DFT results

formula  symmetry  case  observed  method  remark  mean atomic volume [Å³/atom]
alpha-copper indium selenide  -  +0.8% equibiaxial strain in (110)  unstrained CuInSe2 (I-42d): volume 24.30 Å³/atom (293 K, diffraction)  r2SCAN+rVV10  -  24.4
ordered NaIn0.5Ga0.5Te2  I-4, no. 82  8 GPa  -  HSEsol  -  26.3
BaLi4As2  R-3m  -  -  DFT (LDA)  -  19.3
MnNi2CuN  P4/mmm  -  -  DFT-PBEsol  not the ground state  10.4
ordered MgS0.8Se0.2  R3m, no. 160  -  -  DFT-PBEsol  -  23.2
BaAg2TiF8  P2/m, no. 10  -  -  PBEsol+U  -  15.4
YScZn2  Fm-3m, no. 225  -  -  PET-OMat-S (machine-learned potential)  -  21.0
ordered In0.8Al0.2P0.8As0.2  I-4m2, no. 119  -  -  PET-OMAD-S (machine-learned potential)  -  24.8
AuCuIn4  P4/mmm, no. 123  -  -  r2SCAN+SOC  -  22.1
CaAlSbO  P63mc, no. 186  -  -  DFT-PBEsol  -  21.3
In4GaAsP4  Imm2  -  -  DFT-r2SCAN  -  25.1
Ba2SeH2  I4/mmm, no. 139  -0.5% equibiaxial strain in (100)  -  PET-OMat-S+D3(BJ) (machine-learned potential)  -  23.7
ordered Zn0.4Cd0.6S0.6Se0.4  R3m, no. 160  -  -  DFT-PBEsol  -  23.7
Ti3N  R-3c  -  -  DFT-r2SCAN  -  13.8
ordered Ge0.25Sn0.75O  Amm2, no. 38  -  -  DFT (LDA)  -  15.9
NbRuP  F-43m, no. 216  -  -  DFT-r2SCAN  -  16.4